Q: What does DFT-PBEsol give for NaH in Fm-3m (remark: without LO-TO splitting)?
A: The top optical phonon is 520 cm-1.
As measured, it has a highest zone-centre phonon of 500.3 cm⁻¹ (powder, zone-centre TO phonon).

Task: estimate the PBE+D3(BJ) result for monoclinic Al1 P1 S2 Te2 in C2 (remark: without LO-TO splitting).
Answer: top optical phonon 511 cm-1

Task: estimate the PET-OMAD-S+D3(BJ) (machine-learned potential) result for a freestanding sheet of Bi2 Te3 (remark: without LO-TO splitting).
Answer: top optical phonon 162 cm-1

Task: estimate the DFT (LDA) result for ferroelectric LiNbO<sub>3</sub> in R3c (remark: without LO-TO splitting).
Answer: top optical phonon 890 cm-1
Measurements on LiNbO3 (R-3) find a highest zone-centre phonon of 738 cm⁻¹ (powder, Raman scattering).

Q: What does PET-MAD-S 1.6 (machine-learned potential) give for hexagonal InN (remark: without LO-TO splitting)?
A: The top optical phonon is 571 cm-1.
In experiments on InN (F-43m), the highest zone-centre phonon is 457 cm⁻¹ (film, Raman scattering).

Task: estimate the EAM (force field) result for cubic Ag3 Al1 in Fm-3m (remark: without LO-TO splitting).
Answer: top optical phonon 201 cm-1

Q: What does PET-OMAD-S (machine-learned potential) give for In4AlAsSb4 in P4mm (remark: without LO-TO splitting)?
A: The top optical phonon is 168 cm-1.

Q: What does SevenNet-l3i5 (machine-learned potential) give for hcp Au (under biaxial strain of +0.5% in the (11-20) plane) (remark: without LO-TO splitting)?
A: The top optical phonon is 105 cm-1.

Q: What does PET-OMat-S (machine-learned potential) give for orthorhombic Al1 As3 Ga5 P3 in Pmm2 (remark: without LO-TO splitting)?
A: The top optical phonon is 386 cm-1.

Task: estimate the DFT-PBEsol result for tetragonal ordered Hf<sub>0.5</sub>Zr<sub>0.5</sub>Se<sub>2</sub> in P-4m2 (remark: without LO-TO splitting).
Answer: top optical phonon 231 cm-1

Task: estimate the DFT-PBEsol result for Cd2SeTe in P3m1 (at 8 GPa) (remark: without LO-TO splitting).
Answer: top optical phonon 227 cm-1

Task: estimate the SevenNet-l3i5 (machine-learned potential) result for monoclinic As2 Ga1 In2 P1 in Cm (under biaxial strain of +1% in the (001) plane) (remark: without LO-TO splitting).
Answer: top optical phonon 324 cm-1

Q: What does DFT-r2SCAN give for YSc2N3 in C2/m (+1.5% biaxial strain in the (001) plane) (remark: without LO-TO splitting)?
A: The top optical phonon is 608 cm-1.

Q: What does DFT-PBE give for a freestanding sheet of Ga1 S1 (in-plane uniaxial ε = +1%, ⊥ shortest lattice translation, other dimensions kept constant) (remark: without LO-TO splitting)?
A: The top optical phonon is 354 cm-1.

Q: What does PET-OMat-S (machine-learned potential) give for trigonal Mo1 N3 Ti1 V1 in P3m1 (remark: without LO-TO splitting)?
A: The top optical phonon is 581 cm-1.

Q: What does GFN1-xTB (tight binding) give for SnSi4CGe4 in R3m (remark: without LO-TO splitting)?
A: The top optical phonon is 677 cm-1.

Q: What does rVV10 give for orthorhombic Br1 Ga1 S1 in Pmmn (remark: without LO-TO splitting)?
A: The top optical phonon is 306 cm-1.

Q: What does DFT-PBE give for Si-XII (remark: without LO-TO splitting)?
A: The top optical phonon is 470 cm-1.
Measurements on Si (diamond cubic, Fd-3m) find a highest zone-centre phonon of 520 cm⁻¹ (single crystal, micro-Raman).

Task: estimate the EAM (force field) result for orthorhombic Al4 Ti1 W1 in Amm2 (remark: without LO-TO splitting).
Answer: top optical phonon 283 cm-1

Task: estimate the DFT-PBEsol result for HfZrO4 in P21/m (remark: without LO-TO splitting).
Answer: top optical phonon 948 cm-1

Task: estimate the DFT (LDA) result for B2 CsCl (pressurized to 1 GPa) (remark: without LO-TO splitting).
Answer: top optical phonon 124 cm-1
In experiments on CsCl (Pm-3m), the highest zone-centre phonon is 101 cm⁻¹ (film, far-infrared transmission).

Q: What does PET-MAD-S 1.6 (machine-learned potential) give for orthorhombic Bi1 Ir1 S1 in Pmn2<sub>1</sub> (remark: without LO-TO splitting)?
A: The top optical phonon is 329 cm-1.
Experiment gives Bi1 Ir1 S1 (P213) a highest zone-centre phonon of 328.8 cm⁻¹ (single crystal, 295 K, Raman).

Task: estimate the PET-OMAD-S (machine-learned potential) result for pyrite-type PdS<sub>2</sub> in Pa-3 (remark: without LO-TO splitting).
Answer: top optical phonon 426 cm-1
As measured, PdS2 (Pbca) has a highest zone-centre phonon of 482 cm⁻¹ (film, 10 nm, polarized Raman).

Task: estimate the DFT-PBEsol result for Li3In in Fm-3m (remark: without LO-TO splitting).
Answer: top optical phonon 360 cm-1